Simulation summary

* InTi₃(100) (I4/mmm), 6.0-Å-thick slab: r2SCAN mean NN distance 2.821 Å, z_max − z_min of the slab's atomic positions 4.217 Å, shortest nearest-neighbor distance 2.773 Å
* GaFe₆Si (P4/mmm), Os atom occupying a Fe lattice site (Os_Fe) (site 2 of 3), doped with 16.7% osmium: PBEsol average DOS within approximately ±0.4 eV of the Fermi level 1.121 states/eV per atom, spin polarization near E_F 12.63 %, net spin magnetization integrated over the cell 8.434 μB, largest single-site spin moment (m_max) 2.353 μB
* FePt4Pd, (101) film, about 11 Å thick, with Au for the outermost Pt: HSE06 calculated band gap 0.00 eV
* K₂HZnSbS₄ (P1̄), Ba atom occupying a K lattice site (Ba_K) (9-fold site), substituted fraction x = 1/8: HSE06 (remark: doubtful: a missing or small moment may come from starting with too little spin, or none) substitution energy E_sub -0.46 eV
* PbCa₂I₆ (P3̄1m), freestanding sheet, 3-layer slab: rVV10 cleaving energy 0.25 J m-2
* Zn₄La (Cmcm): r2SCAN+SOC (remark: doubtful: it includes the strain energy of another functional's geometry) formation energy -0.37 eV/atom [experiment: formation enthalpy = -162 kJ/mol (give or take 0.031, at 298 K, by solution calorimetry in tin)]
* TaZr₂Ge₂(100) (P4/mbm), 3.5-Å-thick slab: MS-PBEl work function Φ 3.83 eV
* RhPtLaGe₂ (P4/nmm): r2SCAN average DOS within approximately ±0.2 eV of the Fermi level 0.411 states/eV per atom
* PdTi₁₀Sb₅ (C2), neutral vacant Sb site (Va_Sb) (next to 10 Ti), 32 atoms per supercell: BEEF-vdW average DOS within approximately ±0.4 eV of the Fermi level 1.169 states/eV per atom
* GaInZrSc(110) (P4mm), 8.7-Å-thick slab: PBEsol work function Φ 3.78 eV
* CaCoNi2Ga4 (R-3m), (11-20) surface, 4.0 Å film: HSE06 average DOS within approximately ±0.2 eV of the Fermi level 0.488 states/eV per atom
* AgCuPd₃Sr (P6₃/mmc): PBEsol formation energy -0.31 eV/atom
* Mn₂LaSiN (Cmcm): N12 (remark: not the ground state) average DOS within approximately ±0.2 eV of the Fermi level 0.736 states/eV per atom, spin polarization near E_F -20.80 %, largest single-site spin moment (m_max) 1.205 μB
* LuLiS₂ (I4₁/amd): PBEsol K_0 63 GPa
* GaNiPdMn(100) (I4̄m2), 3.8-Å-thick slab: r2SCAN average DOS within approximately ±0.2 eV of the Fermi level 0.487 states/eV per atom, largest single-site spin moment (m_max) 4.277 μB
* GaAgSc (P6̄m2): HSE06 average DOS within approximately ±0.4 eV of the Fermi level 0.489 states/eV per atom, Voigt–Reuss–Hill shear modulus 52.45 GPa, E_Hill 131.7 GPa, c11 189.5 GPa, c12 67.47 GPa, c13 47.97 GPa